Computed values

According to TPSS, As4Ta3W (P-1) has a DOS within ~0.4 eV of E_F of 0.410 states/eV per atom.
According to DFT (PBEsol), Au2Ba3P4Zn2 (P-3m1) (-1% isotropic strain within the (0001) plane) has a DOS within ~0.4 eV of E_F of 0.210 states/eV per atom and a direction-averaged in-plane stress σ_ip (positive for tension) of -1.192 GPa.
At the r2SCAN+rVV10 level, SSe3TaW (P-3m1) (at a pressure of 8 GPa) shows a DOS within ~0.4 eV of E_F of 0.324 states/eV per atom.
According to DFT (PBEsol), BaNb7O9 (P4/mmm) has a DOS within ~0.4 eV of E_F of 0.280 states/eV per atom.
According to mBEEF, MgScTi4Ni6 (I4/mmm) (-1.6% uniaxial strain along [110]) has a DOS within ~0.4 eV of E_F of 0.898 states/eV per atom.
At the DFT (PBEsol) level, AsMoP (Pca2_1) (+1% isotropic strain within the (001) plane) shows a DOS within ~0.4 eV of E_F of 0.255 states/eV per atom, an energy relative to the unstrained structure of 3.217 meV per atom and a direction-averaged in-plane stress σ_ip (positive for tension) of 3.264 GPa.
According to DFT-LDA, Cu4Sn2Sr (I4/mcm) has a DOS within ~0.4 eV of E_F of 0.295 states/eV per atom.
According to rVV10, Zr2NbReS8 (Imm2) has a DOS within ~0.4 eV of E_F of 0.327 states/eV per atom.
According to v2-sregTM, La3Mg4Sr (I4/mmm) has a DOS within ~0.4 eV of E_F of 1.063 states/eV per atom.
At the hybrid DFT (HSE06) level, orthorhombic trichromium dicarbide (at a pressure of 1.5 GPa) shows a DOS within ~0.4 eV of E_F of 0.380 states/eV per atom.
According to SG4, Sr4CoNi3Ga8 (Cm) has a DOS within ~0.4 eV of E_F of 0.569 states/eV per atom.
At the HISS level, CFe7InN (P4/nmm) (remark: doubtful: the cells may be in different spin or electronic states, so their differences needn't come from the stated change) shows a DOS within ~0.4 eV of E_F of 0.190 states/eV per atom, a spin polarization near the Fermi level of -43.70 % and a maximum spin magnetic moment on a single atom of 3.247 μ_B.
According to hybrid DFT (HSE06), CoNi4Ru2Al4 (P3m1) has a DOS within ~0.4 eV of E_F of 0.280 states/eV per atom, a spin polarization near the Fermi level of -10.95 % and a maximum spin magnetic moment on a single atom of 1.674 μ_B.
At the DFT (PBEsol) level, YCoNi3Sn6 (Cm) (-3% biaxial strain in the (001) plane, other dimensions held) shows a DOS within ~0.4 eV of E_F of 0.528 states/eV per atom, an energy relative to the unstrained structure of 26.75 meV per atom and a direction-averaged in-plane stress σ_ip (positive for tension) of -8.204 GPa.
According to AM05, HfFe6Ge6 (P6/mmm) (-2.4% biaxial strain in the (10-10) plane) has a DOS within ~0.4 eV of E_F of 0.962 states/eV per atom, a spin polarization near the Fermi level of -42.30 % and a maximum spin magnetic moment on a single atom of 1.264 μ_B. Experimentally, unstrained HfFe6Ge6 (P6/mmm) has an ordered moment of 1.9 μB (for Fe, powder neutron diffraction at low temperature).
According to r2SCAN+rVV10, GaMgNi2 (P4/mmm) has a DOS within ~0.4 eV of E_F of 0.506 states/eV per atom.
According to hybrid DFT (HSE06), Al12CoNi (P-1) (uniaxially strained by +1.2% along [001]) has a DOS within ~0.4 eV of E_F of 0.300 states/eV per atom.
According to DFT (PBEsol), CdSe4W (P2/c) (lattice fixed to that of MgWSe4) has a DOS within ~0.4 eV of E_F of 0.353 states/eV per atom.
At the DFT (r2SCAN) level, GeSc4Se3 (Cmmm) shows a DOS within ~0.4 eV of E_F of 0.422 states/eV per atom and an energy per atom referenced to the I4/mmm atomic arrangement of 3.085 meV per atom.
According to DFT-LDA, BiP2Y3 (P-3m1) has a DOS within ~0.4 eV of E_F of 0.253 states/eV per atom.
At the DFT (r2SCAN) level, C4MoSi2Zr (P3m1) (P3m1 ordered phase, 40% dissimilar pairs) (remark: doubtful: the average over energy may be far from the value at the Fermi level itself, and can even change the other way) shows a DOS within ~0.4 eV of E_F of 0.355 states/eV per atom.
According to DFT (PBEsol), InPd2 (Pnma) has a DOS within ~0.4 eV of E_F of 0.405 states/eV per atom.
At the BLYP level, Al6Co2CuRh2Ru (Pmm2) shows a DOS within ~0.4 eV of E_F of 0.394 states/eV per atom.
At the DFT (r2SCAN) level, Co6P4Zr (P-6m2) (+2.4% isotropic strain within the (10-10) plane) shows a DOS within ~0.4 eV of E_F of 0.676 states/eV per atom, an energy relative to the unstrained structure of 16.26 meV per atom and a direction-averaged in-plane stress σ_ip (positive for tension) of 9.363 GPa.